Computed values

Crystal	Space group	Case	Theory	V/N [Å3/atom]	expt.
Pb₃SiS	#156	at 2 GPa	PBE	28	-
FeNi	#166	-	PBE	11	FeNi (P4/mmm): volume 11.49 Å³/atom (diffraction)
Zr₃HfC₄	#12	+3% isotropic strain within the (010) plane	PBE	14	-
Sc3SnB	Pm-3m	at 6 GPa	MS2	19	Sc3SnB (Pm-3m) at ambient pressure: volume 19.10 Å³/atom (diffraction)
Sn₅Si₃	#156	-	PET-OMAD-S (machine-learned potential)	29	-
ZnCdO2	P4/mmm	-	PBEsol	11	-
Ta₅P₆	#193	-	PET-OMat-S (machine-learned potential)	17	-
AlIn₄N₅	#12	+2% isotropic strain within the (001) plane	GFN1-xTB (tight binding)	14	-
ZrSi3C2Ge2	P3m1	-	PBEsol	15	-
ScPb2TaO6	Amm2	-	LAK	14	-
InGa₂BAs₄	#6	+2.4% isotropic strain within the (001) plane	GFN1-xTB (tight binding)	22	-
Ga2SiTe	P3m1	-	r²SCAN+rVV10	25	-
Al₂GaY₂N₅	#160	-	LDA	13	-
Ni₄CaSrAs₄	#12	+2% uniaxial strain parallel to [100]	PBEsol	17	-
Mg3CdZn2Te6	Pm	-	r2SCAN	32	-
Si3As4	P63/m	-	PET-OMAD-S (machine-learned potential)	24	-
niobium dioxide (NbO₂)	#88	-	PBE	12	-
Pb2AlNbO6	Pmm2	-	MACE-MPA-0 (machine-learned potential)	13	-
MoWTa₂S₈	#25	-	LDA	18	-
Ga3NAs2	Imm2	-	SevenNet-0 (machine-learned potential)	19	-
MoCo₆Si₆	#191	-	PBE	12	-
MnP-type platinum monogermanide	#62	-	PBE	17	volume 16.14 Å³/atom (diffraction)
GeSi₄C₅	#156	-	PET-OMat-S (machine-learned potential)	11	-
PbBi₂Ca	#123	+1% uniaxial strain parallel to [100]	r2SCAN	31	-